{"formula": "SbAs3Te6", "sg": "P2_1/m, no. 11", "case": "+1.2% biaxial strain in the (001) plane", "xc": "vdW-DF-C09", "computed electronic band gap [eV]": 0.33}
{"formula": "Sr4PBiS", "sg": "I4mm, no. 107", "case": "at 1 GPa", "xc": "HSE06 hybrid DFT", "computed electronic band gap [eV]": 1.12}
{"formula": "C14H10N2", "sg": "P2_1/c, no. 14", "case": "at 1 GPa", "xc": "r2SCAN+D3(BJ)", "V/N [Å3/atom]": 8.4, "measured": "C14H10N2 (P21/c) at ambient pressure: volume 9.51 Å³/atom (296 K, diffraction)"}
{"formula": "C4H6N2O4", "sg": "P-1, no. 2", "case": "at 2 GPa", "xc": "r2SCAN+D3(BJ)", "remark": "doubtful", "m_h* (harmonic average over directions) [mₑ]": 3.072}
{"formula": "SnLa2Br2", "sg": "R-3m, no. 166", "case": "+1% biaxial strain in the (0001) plane", "xc": "PET-OMat-S+D3(BJ) (machine-learned potential)", "V/N [Å3/atom]": 35.2}
{"formula": "BiHfMg2O6", "sg": "R3, no. 146", "case": "+1.2% biaxial strain in the (0001) plane", "xc": "DFT-LDA", "DOS within ~0.2 eV of E_F [states/eV per atom]": 0.482}
{"formula": "Ga4Ta3", "sg": "Immm, no. 71", "xc": "DFT (PBEsol)", "V/N [Å3/atom]": 15.9}
{"formula": "caesium hexafluoromanganate(IV)", "sg": "P-3m1, no. 164", "case": "-2% biaxial strain in the (0001) plane", "xc": "r2SCAN meta-GGA", "max. atomic spin moment m_s [μ_B]": 2.777}
{"formula": "Cu2Ga2Sr3O5Se2", "sg": "I4/mmm, no. 139", "case": "+0.5% uniaxial strain along [100]", "xc": "BEEF-vdW", "V/N [Å3/atom]": 15.8}
{"formula": "Ca2Ni2O5", "sg": "P4/mmm", "case": "+1.2% biaxial strain in the (110) plane", "xc": "SG4", "V/N [Å3/atom]": 11.2}
{"formula": "BiScO4", "sg": "Cmmm, no. 65", "case": "+0.5% biaxial strain in the (010) plane", "xc": "r2SCAN meta-GGA", "threshold energy for strong absorption (10 per micrometer) [eV]": 2.498, "optical reflectivity at a wavelength of 589 nm [%]": 19.04, "index of refraction at 589 nm": 2.499, "extinction coefficient k at 589 nm": 0.320, "index of refraction at 193 nm": 2.465, "extinction coefficient k at 193 nm": 1.503}
{"formula": "Sn2GeCdSe4", "sg": "Pm, no. 6", "case": "on the lattice of Sn2GeZnSe4", "xc": "r2SCAN+rVV10", "mean distance to the closest neighbouring atom [Å]": 2.615, "mean bond length between the Cd site and its 4 nearest neighbours [Å]": 2.664}